Simulation summary

trigonal SrZn2Sb2 (space group P-3m1, No. 164)
functional: r2SCAN+rVV10
mass per unit volume: 5.73 g cm⁻³
signed distance to the hull of all other phases (positive above): -34 meV per atom
cohesion energy: 2.77 eV per atom
density of states at the Fermi level: 0.01 per eV per atom

hexagonal KBaAs (space group P6_3/mmc, No. 194)
functional: optB86b-vdW
mass per unit volume: 4.28 g cm⁻³
signed distance to the hull of all other phases (positive above): -55 meV per atom

orthorhombic SrCu2S2 (space group Fmmm, No. 69)
functional: r²SCAN
mass per unit volume: 4.67 g cm⁻³
signed distance to the hull of all other phases (positive above): 105 meV per atom
cohesion energy: 4.11 eV per atom

trigonal Ca2LuH7 (space group P3m1, No. 156)
functional: r2SCANh
theoretical smallest valence-to-conduction band separation at the same k-point: 2.21 eV
mass per unit volume: 4.03 g cm⁻³
signed distance to the hull of all other phases (positive above): 36 meV per atom

orthorhombic Na2CoMnO4 (space group Imma, No. 74)
functional: r²SCAN
mass per unit volume: 4.63 g cm⁻³
signed distance to the hull of all other phases (positive above): 56 meV per atom
cohesion energy: 4.46 eV per atom

hexagonal ZnAl3TiN5 (space group P6_3mc, No. 186)
functional: r²SCAN
net magnetic moment μ: 0.00 Bohr magnetons per atom

tetragonal Cs2Ag2TiS4 (space group P4_2/mcm, No. 132)
functional: r2SCAN+rVV10
net magnetic moment μ: 0.00 Bohr magnetons per atom

Na6TaNbSe8 (space group P-4)
functional: HSE
ΔEf: -1.09 eV per atom

cubic WTe2 (space group Pa-3, No. 205), no spin
functional: r2SCAN+rVV10
mass per unit volume: 9.95 g cm⁻³
cohesion energy: 4.06 eV per atom
density of states at the Fermi level: 1.37 per eV per atom
experiment: WTe2 (Pmn21): density 9.4 g/cm³

tetragonal TlInTe2 (space group I4/mcm)
functional: r²SCAN
V/N: 34.1 Å³ per atom
experiment: volume 32.38 Å³/atom (diffraction)

tetragonal CoMnF4 (space group I4_1md, No. 109)
functional: r2SCAN+U
ΔEf: -2.65 eV per atom

tetragonal LiTmTe2 (space group I-42d, No. 122)
functional: r2SCAN+rVV10
remark: 4f moments left out
net magnetic moment μ: 0.00 Bohr magnetons per atom

orthorhombic NaBC5 (space group Imm2, No. 44)
functional: r²SCAN
bulk modulus K: 123 GPa

hexagonal YRhTe (space group P6_3mc, No. 186)
functional: r2SCAN+rVV10
ΔEf: -1.13 eV per atom

Cs3PbF5 (space group Pm)
functional: HSE
theoretical smallest valence-to-conduction band separation at the same k-point: 5.76 eV

hexagonal NaNbS2 (space group P6_3/mmc, No. 194)
functional: HSE
theoretical smallest valence-to-conduction band separation at the same k-point: 1.83 eV